Computed values

Ba2SrMn2O8 (space group R-3m), +1.5% biaxial strain in the (0001) plane, other dimensions held by HSE06 → magnetization M 0.31 μB per atom
cubic vanadium rhodium antimonide (VRhSb) (space group F-43m), pressurized to 7.5 GPa by r²SCAN → magnetization M 0.33 μB per atom
trigonal Pt2TiSe4Te2 (space group P-3m1), +2% [11-20] uniaxial strain, lateral dimensions fixed by rVV10 → magnetization M 0.03 μB per atom
CrFe2Pd2 (space group I4/mmm), at 1.5 GPa by r²SCAN (remark: doubtful) → magnetization M 0.60 μB per atom
monoclinic GdTaO4 (gadolinium orthotantalate) (space group P2/c), biaxial ε_∥ = +2%, (001) plane by HSE06 → magnetization M 1.17 μB per atom; vs experiment: unstrained GdTaO4 (C2/c): saturation moment per atom = 1.147 μB (powder, saturating magnetisation at 2 K and 9 T)
anti-ThCr2Si2-type BiGd2O2 by HSE06 → magnetization M 2.80 μB per atom
tetragonal intermetallic Y3Fe2Mg (space group P4/mmm) by HSE06 (remark: doubtful: it relaxed to a cell whose proportions differ from the given one's by over 8%) → magnetization M 0.93 μB per atom
rhombohedral intermetallic PtNi (space group R-3m), +1% (11-20) biaxial strain, out-of-plane dimension fixed by LDA+SOC → magnetization M 0.45 μB per atom; vs experiment: unstrained Ni0.5Pt0.5 (alloy, Fm-3m): saturation moment per atom = 0.22 μB (average moment per atom)
cubic lanthanum iron fluoride (LaFeF6) (space group Fm-3m) by r²SCAN → magnetization M 0.62 μB per atom
cubic intermetallic MnPd2Pb (space group Fm-3m), cell parameters taken from MnPd2Sn by optPBE-vdW → magnetization M 1.05 μB per atom
Sr2MnO4 (space group I4/mmm), +2.4% biaxial strain in the (100) plane by HSE06 (remark: not the ground state) → magnetization M 0.43 μB per atom
Cs2SrMnI5Br (space group I4mm) by HSEsol → magnetization M 0.50 μB per atom
AgMn2InTe4 (space group I-42m) by PBEsol → magnetization M 0.00 μB per atom
orthorhombic intermetallic MnAlIn (space group Imma) by HSE06 (remark: not the ground state) → magnetization M 1.15 μB per atom
eta-trimanganese dinitride, uniaxial strain ε = -1.6% along [001] by r²SCAN → magnetization M 0.00 μB per atom
Ir3WO8 (space group Immm) by TM → magnetization M 0.04 μB per atom
L12 Ni3V by HSE06 → magnetization M 0.31 μB per atom
Fe3Rh4Ge (space group P4/mmm), at 8 GPa by HSE06 → magnetization M 1.65 μB per atom
TiMo2Co (space group Imm2) by WC → magnetization M 0.32 μB per atom
tetragonal intermetallic Co4Rh (space group I4/m), biaxial ε_∥ = -1%, (001) plane by LDA → magnetization M 1.44 μB per atom
cubic intermetallic YScCuNi (space group F-43m), cell parameters taken from YScIrNi by HSE06 → magnetization M 0.01 μB per atom
trigonal WVSe2Te2 (space group P3m1), cell parameters taken from TaWSe2Te2 by rVV10 → magnetization M 0.15 μB per atom
tetragonal ordered ScZr0.5Ti0.5Cu4 (space group I4/mmm), cell parameters taken from Sc2ZrTiAg8 by PBEsol → magnetization M 0.07 μB per atom
tetragonal cerium cobalt phosphide (CeCo2P2) (space group I4/mmm) by PBEsol → magnetization M 0.24 μB per atom